First-principles data

r²SCAN predicts that tetragonal Sr2CuO2Cl2 (I4/mmm) (remark: in its own antiferromagnetic order) has a magnetic moment of 0.00 μ_B/atom.

r²SCAN+D4 gives orthorhombic MoBr3 (Pmmn) a calculated lowest direct bandgap of 1.97 eV.

B3LYP predicts that Fe4O5 (Cmcm) has a calculated energy band gap of 0.00 eV.

QSGW with the vertex predicts that orthorhombic TlPbI3 (Cmcm) (after r2SCAN+rVV10 structural relaxation) has a calculated energy band gap of 3.61 eV. In experiments on TlPbI3 (Cmcm), the band gap is 2.25 eV (single crystal).

r²SCAN gives orthorhombic Ba3Dy2P4S16 (Pbcn) a lattice parameter along the a axis of 19.276 angstrom, a b of 10.348 angstrom and a lattice parameter c of 12.700 angstrom. When Ba3Dy2P4S16 (Pbcn) is measured, a = 19.112, b = 10.265, c = 12.602 Å (293 K, diffraction, on the paper's own axes).

HSE06 gives sanmartinite (ZnWO4) (remark: the highest of several in any direction) a zone-centre longitudinal optic mode frequency of 926 cm⁻¹.

optB86b-vdW gives TiBe12 (I4/mmm) a bulk elastic modulus of 127 GPa. In the lab, it shows a bulk modulus of 134 GPa (298 K, adiabatic).

r²SCAN+D3 predicts that rock salt LiH has a bulk elastic modulus of 38 GPa. As measured, LiH (Fm-3m) has a bulk modulus of 33.7 GPa.

LDA gives hydroxyl topaz (Al2SiO4(OH)2) (Pnma) an atomic volume of 7.9 Å3/atom.

r²SCAN0 predicts that YIG (Y3Fe5O12) has a formation energy per atom of -2.80 eV atom⁻¹. Experimentally, it has a formation enthalpy of -4980 kJ/mol, or -2.58 eV/atom (cubic garnet, powder, 298 K, oxide melt drop solution calorimetry).

PBE0 gives monoclinic CsSbSe2 (P21/c) an atomic volume of 37.5 Å3/atom. In the lab, it shows a volume of 35.65 Å³/atom (diffraction).

HSE06 gives monoclinic MgGa2S4 (C2/c) an atomic volume of 21.3 Å3/atom. Measurements on MgGa2S4 (C2/c) find a volume of 20.81 Å³/atom (diffraction).

RPA gives CdI2-type TiCl2 (using the Hubbard-U-corrected r2SCAN-rVV10 structure) (remark: it relaxed far from the starting structure; from hcp Ti and Cl₂ molecules) a formation energy per atom of -1.66 eV atom⁻¹. Experiment gives it a formation enthalpy of -515.5 kJ/mol (298.15 K).

PBEsol predicts that LiZnPO4 (Cc) has a lattice parameter along the a axis of 17.267 angstrom, a b of 9.754 angstrom, a lattice parameter c of 17.144 angstrom and an angle between the a and c axes of 111.02 deg.

revPBE+D3 gives monoclinic NbSe3 (P21/m) a lattice parameter along the a axis of 9.745 angstrom, a b of 3.430 angstrom, a lattice parameter c of 15.143 angstrom and an angle between the a and c axes of 107.37 deg.

PBE0 gives K2ReH9 (P-62m) (on the r2SCAN structure) a calculated energy band gap of 7.20 eV.